Calculated properties

Calculations on B6N5P (R3) with GFN1-xTB (tight binding) yield a bulk modulus of 318 GPa. Calculations on InGaO3 (R-3) with PBEsol (remark: without LO-TO splitting) yield a highest zone-center phonon frequency of 634 cm⁻¹. With PBE+D3(BJ), we obtain for WMoS3Se (P3m1) (-0.8% biaxial strain in the (0001) plane) an energy relative to the unstrained cell of 2.127 meV/atom and a mean in-plane stress, positive in tension of -2.257 GPa. Calculations on MgZnO2 (Pm) (-2% biaxial strain in the (010) plane) with PBE yield a longest distance from Zn to its first shell of neighbours of 2.018 Å and a strain normal to the (010) plane of 2.123 %. Calculations on MoReS4 (C2/m) (-1% uniaxial strain along [001]) with r2SCAN+D3(BJ) yield a calculated band gap of 0.00 eV. With PBE0@PBE, we obtain for ZrO₂ (P4₂/nmc) (biaxially strained by -3% in the (001) plane) a calculated band gap of 7.02 eV. Measurements on unstrained ZrO2 (tetragonal, P42/nmc) find a band gap of 5.8 eV. With PET-MAD-S 1.6 (machine-learned potential), we obtain for ordered In₀.₅Ga₀.₅N (P3m1) an elastic constant C44 of 62.59 GPa, a Poisson's ratio (Hill average) of 0.299, a Vickers hardness (empirical estimate) of 11.14 GPa, a longitudinal speed of sound in a polycrystal of 6.258 km/s, a transverse speed of sound in a polycrystal of 3.352 km/s and an elastic Debye temperature of 468.8 K. With r2SCAN, we obtain for a free-standing 2D crystal of SnSSe (remark: doubtful) an electron affinity of 4.97 eV. With PBE, we obtain for ordered PtGe₀.₂₅Si₀.₇₅ (Pm) a volume of 15.8 Å³ per atom. Calculations on BiInCu₃Au (P-6m2) with LDA yield a density of states within about 0.2 eV of the Fermi level of 0.298 states/eV per atom. Calculations on AlGa₂N₃ (P3m1) (biaxially strained by +2% in the (11-20) plane) with PBEsol yield a lattice constant a of 3.197 Å, a lattice constant c of 15.68 Å, a density of 5.069 g/cm³, a mean distance to the nearest neighbour of 1.935 Å, a shortest distance from Ga to its first shell of neighbours of 1.946 Å and a longest distance from Ga to its first shell of neighbours of 1.988 Å. With LDA, we obtain for rock-salt BaTe (Fm-3m) a volume of 41.1 Å³ per atom. In the lab, it shows a volume of 42.62 Å³/atom (diffraction). Calculations on SnGe3O8 (R-3) with TPSS (remark: doubtful) yield a hole mass (harmonic mean over directions) of 2.666 m_e. With r2SCAN, we obtain for ordered Zr₀.₅Ti₀.₅N (R-3m) a density of states within about 0.2 eV of the Fermi level of 0.394 states/eV per atom and a mean Fermi velocity of 6.788 10⁵ m/s. Calculations on GaIn₂Sb₃ (C222₁) with PBE+D3 yield a formation energy of -0.13 eV per atom. With PBEsol, we obtain for Ga4PN3 (P-43m) a formation energy of -0.29 eV per atom. Calculations on Co₂Ge (Pnma) with SevenNet-0 (machine-learned potential) yield a volume of 11.7 Å³ per atom. With SCAN, we obtain for HfSnO4 (Pmn21) (at 20 GPa) a volume of 11.2 Å³ per atom. With PBEsol, we obtain for lacunar spinel AlMo₄S₈ (F-43m) (biaxially strained by -1.5% in the (001) plane) a volume of 17.1 Å³ per atom. Experiment gives unstrained AlMo4S8 (F-43m) a volume of 17.65 Å³/atom (diffraction). Calculations on Ni₉LuSi₄ (I4/mcm) with PBE yield a formation energy of -0.56 eV per atom. With PBE, we obtain for monoclinic NbAlO₄ a mean electron effective mass of 1.28 electron masses. With SCAN, we obtain for a sheet of MgZnCl4 an electron affinity of 3.23 eV. With r2SCAN, we obtain for TaCaO₃ (Pm-3m) a volume of 12.8 Å³ per atom. With r2SCAN, we obtain for SnGeSi4 (Imm2) (remark: doubtful: it includes the strain energy of another functional's geometry) a formation energy of 0.10 eV per atom. Calculations on RuNi2Ga (Fm-3m) (at 8 GPa) with PBE yield a density of states within about 0.2 eV of the Fermi level of 1.390 states/eV per atom, a mean Fermi velocity of 1.584 10⁵ m/s, a spin polarisation near the Fermi level of -45.26 % and a largest spin moment on one atom of 0.579 μB. Calculations on Ni₆PtIrSi₈ (Pm) with vdW-DF-cx (remark: doubtful: it includes the strain energy of another functional's geometry) yield a formation energy of -0.56 eV per atom. With r2SCAN, we obtain for YLaSiGeO7 (P1) (+1.2% biaxial strain in the (010) plane) (remark: doubtful) a hole mass (harmonic mean over directions) of 2.569 m_e. Calculations on K2Te3 (Pnma) (+2.4% shear strain between [010] and [001]) with PBEsol yield a hole mass (harmonic mean over directions) of 1.260 m_e, an energy relative to the unstrained cell of 0.439 meV/atom and a shear stress of 0.167 GPa. With PBE, we obtain for HfO₂ (P4₂/nmc) ((001) in-plane biaxial strain of +1.6%, no out-of-plane cell relaxation) an energy relative to the unstrained cell of 9.967 meV/atom and a mean in-plane stress, positive in tension of 8.856 GPa. With PBEsol, we obtain for a free-standing 2D crystal of AlGaO₃ (remark: doubtful) an ionization potential of 8.49 eV. Calculations on Pb2ZrSnO6 (Pmm2) with SevenNet-0 (machine-learned potential) yield a lowest optical phonon at the zone centre (negative if imaginary) of -57.08 cm⁻¹. Calculations on Ga₄AsN₃ (Cm) with GFN1-xTB (tight binding) yield a volume of 15.4 Å³ per atom.